## KVTe2 (R3m)
DFT (PBEsol) results
density: 5.067 g/cm³
mean distance to the nearest neighbour: 2.925 Å
lattice constant a: 4.041 Å
lattice constant c: 24.00 Å
mean distance from the Te site to its 3 nearest neighbours: 2.759 Å

## Au4TiS4 (I-42m, tetragonal)
r2SCAN meta-GGA results
remark: doubtful: the gap is so narrow that the bands may be crossed or inverted
calculated band gap: 0.1 eV

## Mn3CrGeO7 (P63)
PBE+U results
calculated gap between filled and empty bands at the mesh's k-points, which can be wider than the band gap (0 if under 0.1 eV): 0.00 eV

## potassium tetrachloropalladate (K2PdCl4) (P4/mmm, tetragonal)
r2SCAN meta-GGA results
lattice constant a: 7.061 Å
lattice constant c: 4.080 Å
density: 2.664 g/cm³
mean distance to the nearest neighbour: 2.578 Å
shortest distance from K to its first shell of neighbours: 3.229 Å
longest distance from K to its first shell of neighbours: 3.229 Å
observed: a = 7.026, c = 4.08 Å (diffraction), density 2.67 g/cm³ (298 K)

## GeSi13 (Cm, monoclinic), (001) plane strained biaxially by -1.5%
MACE-MPA-0 (machine-learned potential) results
volume: 20 Å³/atom

## rock-salt tin antimonide (Fm-3m, cubic), uniaxial strain ε = -0.5% along [001]
MACE-MPA-0 (machine-learned potential) results
remark: without LO-TO splitting
top optical phonon: 66 cm-1

## GaAlP2 (P-4m2, tetragonal), ε_biax = -2.4% in the (100) plane, all other strains zero
DFT (PBEsol) results
mean electron mass: 0.33 m_e

## beryllium (Be) (P6_3/mmc, hexagonal), under 16 GPa pressure
DFT (PBEsol) results
change in volume: -10.25 %

## AuAg2In (Fm-3m, cubic), under 3 GPa pressure
PBE+D3(BJ) results
calculated band gap: 0.0 eV

## CuCo2Ge2 (Pmma), +1.6% biaxial strain in the (100) plane
DFT (PBE) results
longest distance from Ge to its first shell of neighbours: 2.681 Å
strain normal to the (100) plane: -1.024 %

## magnesium germanium arsenide (MgGeAs2) (Pna2_1, orthorhombic)
vdW-DF-cx results
hole mass (harmonic mean over directions): 0.154 m_e

## wurtzite indium phosphide
DFT (PBE) results
bulk modulus: 59 GPa
observed: InP (F-43m): bulk modulus 71 GPa (from measured elastic constants)

## chromium sulfide bromide (CrSBr), two-dimensional structure, uniaxial strain of +2.4% in the sheet plane, transverse to the shortest primitive vector, no Poisson relaxation
HSE06 hybrid DFT results
largest spin moment on one atom: 2.884 μB

## Mn4HgPb (P-6m2, hexagonal), (10-10) plane strained biaxially by +1.2%
DFT (PBEsol) results
volume: 17 Å³/atom

## LaAu3SiAl (P2/m, monoclinic), uniaxial strain ε = -4.5% along [100]
DFT (PBE) results
volume: 20 Å³/atom

## HgGaS2Cl (P2/m)
DFT (PBE) results
mean electron mass: 0.24 m_e

## silicon diselenide (SiSe2) (I-42d, tetragonal)
HSE06@PBE results
calculated band gap: 3.2 eV
observed: SiSe2 (phase not stated): band gap 2.4 eV

## HfZrS4 (C2/m, monoclinic), ε_biax = +1% in the (100) plane, all other strains zero
PBE+D3(BJ) results
remark: doubtful
mean electron mass: 0.62 m_e

## tin dioxide (SnO2) (Pbcn, orthorhombic), fixed TiO2 cell
r2SCAN meta-GGA results
lowest optical phonon at the zone centre (negative if imaginary): 77.79 cm⁻¹

## NaGe2N3 (Cmc2_1, orthorhombic), uniaxial strain ε = -0.75% along [010]
r2SCAN+D3(BJ)-ATM results
energy relative to the unstrained cell: 0.461 meV/atom
uniaxial stress, positive in tension: -1.622 GPa

## Fe3Co2Ni7 (Pmmm), -3% biaxial strain in the (001) plane
DFT (PBE) results
volume: 11 Å³/atom

## PtWTe4 (P2/m, monoclinic)
MS2 results
remark: doubtful: it includes the strain energy of another functional's geometry
energy of formation: 0.0 eV/atom

## AgPd2AuIn2 (P3m1, trigonal), (11-20) plane strained biaxially by +0.8%
PET-OMAD-S (machine-learned potential) results
volume: 17 Å³/atom

## HgZn5S6 (P3m1, trigonal)
PET-OMat-S (machine-learned potential) results
remark: without LO-TO splitting
top optical phonon: 327 cm-1